Simulation summary

Compound	Space group	Case	Theory	Remark	Electron affinity χ [eV]	experiment
ordered In0.4Ga0.6As	R3m	(11-20) surface plane, film thickness 4.1 Å	GGA-PBEsol	-	3.71	-
ordered SnS1.5Se0.5	Pmc21	free-standing 2D crystal, layer count 2	PBE+D3(BJ)	doubtful	5.17	-
CdI2-type tin diselenide	-	free-standing 2D crystal, layer count 2	PBE+D3	-	5.28	SnSe2 (P-3m1): electron affinity 5.18 eV (n-type)
Ga2NAs	P3m1	(11-20) surface plane, film thickness 7.3 Å	r²SCAN	-	4.43	-
CdZn2Mg3O6	P31m	(10-10) surface plane, film thickness 5.0 Å	GGA-PBEsol	-	3.87	-
Cu2LiF5	Cmcm	(001) surface plane, film thickness 4.9 Å	r²SCAN	-	6.55	-
ordered AlP0.5As0.5	P-4m2	(100) surface plane, film thickness 6.0 Å	LDA	-	5.23	-
SnTiS4	C2/m	free-standing 2D crystal, 1L	PBE+rVV10L	-	6.30	-
HgNa2O2	I4/mmm	(110) surface plane, film thickness 9.8 Å	GGA-PBE	-	2.88	-
MoNaSO	R3m	(11-20) surface plane, film thickness 6.1 Å	GGA-PBEsol	-	3.11	-
orthorhombic germanium monosulfide	-	free-standing 2D crystal, 1L	rev-vdW-DF2	-	3.57	GeS (Pnma): electron affinity 4.11 eV (photoemission ionisation energy minus band gap)
CdCl2	R-3m	sheet, 5 layers	LDA	-	4.88	-
Sc2OSSe	P63mc	(11-20) surface, 7.1 Å film	GGA-PBEsol	-	3.38	-
TiSiC2	P3m1	(11-20) surface plane, film thickness 9.7 Å	RPBE	-	3.14	-
Zn2Te3O8	C2/c	(001) surface, 11.5 Å film	HSE06@PBE	-	2.22	-
HfZrO4	P21/m	(001) surface, 14.3 Å film	HSE06@PBE	doubtful: the cells may differ in a second way, such as a distortion that only some of them made, so their differences needn't come from the stated change	1.43	-